Q: What does PBEsol give for Ru<sub>5</sub>CuAl<sub>6</sub> (space group Cmmm) (-1.2% axial strain in the [001] direction)?
A: The lattice parameter a is 5.977 Å, the b lattice parameter is 17.75 Å, the unit-cell parameter c is 2.966 Å, the volumetric mass density is 7.711 g/cm^3, the mean nearest-neighbour distance is 2.548 Å and the smallest first-neighbour distance of aluminum is 2.534 Å.

Measurements on Sb (Pm-3m) find a volume of 31.55 Å³/atom (diffraction).
Task: estimate the PBE result for Sb (antimony) (space group Pm-3m).
Answer: atomic volume 30.0 A^3/atom

Q: What does PBEsol give for TeGeO<sub>4</sub> (space group Cmmm)?
A: The direction-averaged hole mass m<sub>h</sub> (harmonic mean) is 0.558 m0.

Q: What does PET-OMAD-S (machine-learned potential) give for InAlPAs (space group Pmm2)?
A: The lowest zone-center optical phonon frequency (negative if imaginary) is 73.61 1/cm.

Q: What does PBE give for In<sub>7</sub>P<sub>6</sub>As (space group Cm)?
A: The calculated band gap is 0.49 eV.

Q: What does PBE give for Sn<sub>2</sub>SSe (space group R-3m)?
A: The volumetric mass density is 5.479 g/cm^3, the mean nearest-neighbour distance is 2.958 Å, the lattice parameter a is 4.212 Å, the unit-cell parameter c is 20.62 Å and the mean bond length between the Sn site and its 6 nearest neighbours is 2.978 Å.

Task: estimate the PBEsol result for a nanosheet of ZrSSe (biaxially strained in plane by -0.8%).
Answer: electron effective mass m* 0.37 m0

Task: estimate the SevenNet-l3i5 (machine-learned potential) result for Bi<sub>2</sub>RuFeO<sub>6</sub> (space group R3) (+1.5% axial strain in the [0001] direction).
Answer: atomic volume 12.9 A^3/atom

Q: What does PBE+D3(BJ) give for AlB<sub>3</sub>As<sub>4</sub> (space group P-6m2)?
A: The volumetric mass density is 3.766 g/cm^3, the mean nearest-neighbour distance is 2.076 Å, the lattice parameter a is 3.595 Å, the unit-cell parameter c is 14.15 Å and the mean bond length between the As site and its 3 nearest neighbours is 2.076 Å.

Task: estimate the PET-OMAD-S (machine-learned potential) result for Ta<sub>4</sub>WHfC<sub>6</sub> (space group P3m1).
Answer: isotropic shear modulus μ (Hill approximation) 159.7 GPa, E<sub>Hill</sub> 407.5 GPa, C11 505.4 GPa, C12 178.1 GPa, C13 226.7 GPa and C33 450.8 GPa

Q: What does GFN1-xTB (tight binding) give for NbTiS<sub>4</sub> (space group P-6m2) ([11-20], [1-100] shear strain component = +1.12%)?
A: The density of states within about 0.2 eV of the Fermi energy is 1.166 states/eV per atom, the E(ε) − E(0) is 0.212 meV/atom and the shear stress is 0.418 GPa.

Task: estimate the vdW-DF-C09 result for Al<sub>2</sub>TeSe (space group R3m) (remark: without LO-TO splitting).
Answer: ω<sub>max</sub>(Γ) 447 1/cm

Task: estimate the PET-OMat-S (machine-learned potential) result for Zn5Se4Te (space group I-4m2).
Answer: atomic volume 24.8 A^3/atom

When FeB (Pnma) is measured, the ordered moment is 1.1 μB (for Fe, 4 K, magnetisation).
Q: What does LDA give for B27 iron monoboride?
A: The density of states within about 0.2 eV of the Fermi energy is 0.823 states/eV per atom, the spin polarization near the Fermi level is -76.81 % and the maximum local spin moment is 1.145 μ_B.

Task: estimate the SevenNet-0 (machine-learned potential) result for Hg<sub>6</sub>PAs<sub>3</sub> (space group R-3m) (remark: doubtful: it relaxed to a cell whose proportions differ from the given one's by over 8%).
Answer: incompressibility 45 GPa

Q: What does RPBE give for MgZnO<sub>2</sub> (space group R3m)?
A: The atomic volume is 12.7 A^3/atom.